Computed values

formula  space group  method  magnetic moment [μB/atom]  measured
PdPt₂Ni₉  No. 123  PBE  0.6  -
perovskite FeSrO₃  -  r2SCAN  0.8  saturation moment per atom 0.7 μB (in a saturating field, 4 K, pulsed-field magnetization along [111])